At the r²SCAN level, Ti3CO (#15) shows a volume of 12 Å³ per atom. At the r²SCAN level, ThCoC (#131) shows a volume of 17 Å³ per atom. At the r2SCAN+rVV10 level, Ag2GeSe2S (#36) shows a volume of 24 Å³ per atom. According to r2SCAN+rVV10, HgSn9Se18 (C2/m) has a volume of 27 Å³ per atom. According to r2SCAN+rVV10, ordered K2Hg0.75Cd0.25Te (#99) (nonmagnetic calculation) has a volume of 35 Å³ per atom. At the r²SCAN level, 2H-BaMnO3 (#194) shows a volume of 14 Å³ per atom. Experimentally, it has a volume of 13.54 Å³/atom (diffraction). At the r2SCAN+rVV10 level, Na5B6C2N4 (#147) shows a volume of 18 Å³ per atom. At the r2SCAN+rVV10 level, Cs12Ag5BiCuV5Te20Se4 (F222) shows a volume of 38 Å³ per atom. According to r²SCAN, epsilon-Ni3N has a volume of 10 Å³ per atom. According to r2SCAN+U, Rh2Ti3Cl18 (#98) has a volume of 26 Å³ per atom. According to r²SCAN, Ca3SbN (#63) has a volume of 24 Å³ per atom. When Ca3SbN (Pm-3m) is measured, the volume is 22.87 Å³/atom (diffraction). According to r2SCAN+rVV10, rhombohedral perovskite KNbO3 has a volume of 13 Å³ per atom. In experiments on KNbO3 (P4mm), the volume is 12.98 Å³/atom (diffraction).